Task: estimate the r2SCAN meta-GGA result for scheelite-type LuVO4 (space group I41/a, tetragonal).
Answer: V/N 11.4 Å^3/atom
Experimentally, LuVO4 (I41/amd) has a volume of 12.80 Å³/atom (298 K, diffraction).

Task: estimate the DFT (PBE) result for antifluorite Na2O.
Answer: unit cell dimension a 5.594 Å, density ρ 2.352 g/cm3, mean distance to the closest neighbouring atom 2.422 Å and Na–neighbour distance averaged over the 4 closest atoms 2.422 Å
When it is measured, a = 5.55 Å (fluorite, X-ray diffraction) and the density is 2.395 g/cm³.

Q: What does DFT (PBEsol) give for the (010) surface of HfVO4 (space group Cmmm) (9.9 Å film)?
A: The average DOS within approximately ±0.2 eV of the Fermi level is 0.375 states/eV per atom, the DOS spin polarization near E_F is 100 % and the maximum site-projected spin moment is 1.307 μB.

Task: estimate the DFT (PBE) result for Na3LiF4 (space group Pm-3m, cubic).
Answer: frequency of the highest optical mode at Γ in the computed cell 327.2 cm⁻¹

Q: What does MACE-MPA-0 (machine-learned potential) give for GaAlAsSb (space group P3m1)?
A: The frequency of the lowest Γ-point optical mode (negative values denote imaginary frequencies) is 41.35 cm⁻¹.

Task: estimate the DFT-LDA result for HfO2 (space group Pca21, orthorhombic).
Answer: computed bandgap energy 4.11 eV
Experiment gives HfO2 (phase not stated) a band gap of 5.9 eV.

Task: estimate the DFT (PBEsol) result for a neutral S-on-Pt antisite in PtS (space group P42/mmc, tetragonal) (32-atom supercell at -1% equibiaxial strain parallel to (001), Pt-rich growth conditions).
Answer: E_form 2.26 eV

Q: What does PET-OMat-S+D3(BJ) (machine-learned potential) give for the (110) face of tiemannite (HgSe) (6.7-Å-thick slab)?
A: The surface formation energy is 0.33 J/m².